ZrLiNO (#59)
functional: DFT (PBEsol)
calculated band gap: 1.7 eV

Ga3Hf5 (#123)
functional: DFT (PBEsol)
volume: 19 Å³ per atom
experiment: Ga3Hf5 (P63/mcm): volume 19.48 Å³/atom (diffraction)

Mo3ZrS5Te3 (#156)
functional: SCAN+rVV10
density of states within about 0.4 eV of the Fermi level: 0.205 states/eV per atom
spin polarisation near the Fermi level: 23.86 %
largest spin moment on one atom: 0.410 μB

Ga2Pt3 (#164)
functional: PET-MAD-S 1.6 (machine-learned potential)
remark: doubtful: this method may have relaxed the cell to another structure than the given one; without LO-TO splitting
top optical phonon: 218 cm⁻¹

SiSSe (#14), +1% uniaxial strain parallel to [001]
functional: HSE06+D3
lattice constant a: 6.829 Å
lattice constant b: 7.772 Å
lattice constant c: 6.244 Å
density: 2.930 g/cm³
mean distance to the nearest neighbour: 2.175 Å
shortest distance from S to its first shell of neighbours: 2.130 Å
experiment: unstrained SiSSe (phase not stated): density 2.63 g/cm³ (orthorhombic, shock-synthesised)

Ru8Nb (#139)
functional: DFT (PBEsol)
volume: 14 Å³ per atom

Hg3NiTi8 (#123)
functional: PET-OMat-S (machine-learned potential)
lowest optical phonon at the zone centre (negative if imaginary): 37.85 cm⁻¹

WAlO4 (Immm), at 15 GPa
functional: DFT (PBEsol)
calculated band gap: 0.0 eV

MgSnSSe, two-dimensional structure
functional: DFT (PBEsol)
remark: doubtful
electron affinity: 4.2 eV

InBi (P-6m2)
functional: DFT (r2SCAN)
mean Fermi velocity: 9.936 10⁵ m/s

WZr2C2 (#127)
functional: vdW-DF3-opt1
volume: 13 Å³ per atom

Ti2SiCrC4 (#156)
functional: PBEsol+DMFT
largest lasting moment of a d shell in the paramagnet: 1.890 μB
largest instantaneous moment of a d shell: 2.495 μB